## Cd4ZnSe5 in I-4, -3.6% biaxial strain parallel to (001)
HSE results
calculated smallest direct gap: 1.566 eV
hole mass (harmonic mean over directions): 0.264 m_e
energy relative to the unstrained cell: 13.08 meV/atom
mean in-plane stress, positive in tension: -2.059 GPa

## ScOI in C2/m, -3% biaxial strain in the (100) plane
HSE06+D3 results
calculated smallest direct gap: 3.494 eV
mean in-plane stress, positive in tension: -5.295 GPa

## InAl5As3P3 in P3m1, under an applied pressure of 3 GPa
r²SCAN results
calculated smallest direct gap: 1.817 eV

## lithium aluminate in P6_3/mmc
MS-B86bl results
calculated smallest direct gap: 4.402 eV

## AgSeO2F in P21/m, on the lattice of NaSeO2F
M06-SX results
calculated smallest direct gap: 4.503 eV

## Ca2TeSe2 in I4/mmm, with the lattice vectors of Ba2TeSe2
r²SCAN results
calculated smallest direct gap: 1.202 eV

## C46H44N6O2 in P-1
DD-RSH-CAM results
calculated smallest direct gap: 1.792 eV

## Ba3In2As2P2 in Cm, +1.5% (001) biaxial strain, out-of-plane dimension fixed
evGW@r2SCAN results
calculated smallest direct gap: 1.143 eV

## AlSbSe in Cm, with the lattice vectors of InSbSe
r2SCAN+rVV10 results
calculated smallest direct gap: 1.659 eV

## tetragonal tungsten bronze K3Li2Nb5O15 in P4/mbm, +3% biaxial strain parallel to (110)
HISS results
calculated smallest direct gap: 4.155 eV
experiment: unstrained K3Li2Nb5O15 (P4bm): band gap = 3.2 eV (298 K)

## TiSn2S3Se3 in R3
PBEsol0 results
calculated smallest direct gap: 1.907 eV

## MgPb3S4 in C2/m, +2% biaxial strain parallel to (001)
rSCAN results
calculated smallest direct gap: 1.622 eV

## RbLiTeBr4Cl2 in C2, with the lattice vectors of CsLiTeBr4Cl2
HSE results
calculated smallest direct gap: 3.509 eV

## chalcopyrite copper gallium sulfide, -3.6% biaxial strain parallel to (110)
r²SCAN results
calculated smallest direct gap: 1.456 eV
experiment: unstrained CuGaS2 (I-42d): band gap = 2.4 eV

## tungsten ditelluride in P-6m2
HSE03 results
calculated smallest direct gap: 1.247 eV

## Ta2O5 in Pbam, +1% uniaxial strain along [100]
GGA-PBEsol results
calculated smallest direct gap: 2.934 eV
experiment: unstrained Ta2O5 (Amm2): band gap = 4.0 eV (powder, diffuse reflectance)

## Sc2AlInS6 in Cm, with the lattice vectors of Sc2AlInSe6
r2SCAN+D3(BJ) results
calculated smallest direct gap: 1.827 eV

## PdS2O5 in C2/c
HSE results
calculated smallest direct gap: 2.381 eV

## Ga2Te2S3 in C2/m
HSE06+D3 results
calculated smallest direct gap: 1.224 eV

## In8Al2P8BiSb in Pm
HSE12s results
calculated smallest direct gap: 0.566 eV

## sodium hydrosulfide in Pmc2_1
GW (G0W0@r2SCAN) results
calculated smallest direct gap: 5.823 eV

## SrSiVSbO8 in P3
r²SCAN results
calculated smallest direct gap: 3.686 eV

## germanium diselenide in I-42d, under an applied pressure of 8 GPa
r2SCANh results
calculated smallest direct gap: 2.037 eV
experiment: GeSe2 (P21/c) at ambient pressure: band gap = 2.5 eV (crystalline)

## Hf2Sn3S4Se6 in P3m1
HSE12s results
calculated smallest direct gap: 1.737 eV

## GaSCl in P21/m
PBEsol+D3(BJ) results
calculated smallest direct gap: 3.034 eV

## In5AlAs6 in Pm
HSE results
calculated smallest direct gap: 0.726 eV

## Pt2ZrTeSe5 in Cm
HSE results
remark: doubtful: it relaxed to a cell whose proportions differ from the given one's by over 8%
calculated smallest direct gap: 1.462 eV
hole mass (harmonic mean over directions): 0.560 m_e

## C4H10N12O8 in C2/c, under an applied pressure of 6 GPa
PBEsol+D3(BJ) results
calculated smallest direct gap: 3.139 eV

## NaLiBeGeSe4 in I-4, +0.5% strain applied along the [001] axis
revTPSS results
calculated smallest direct gap: 2.490 eV

## cadmium sulfide in R3m, +1.5% strain applied along the [1-100] axis
r²SCAN results
calculated smallest direct gap: 1.563 eV
experiment: unstrained CdS (P63mc): band gap = 2.5 eV (298 K)

## Co2O3 in Ia-3
DFT-LDA results
calculated smallest direct gap: 0.331 eV

## CH3SiNO in Pnma, +1% biaxial strain parallel to (001)
HLE17 results
calculated smallest direct gap: 6.897 eV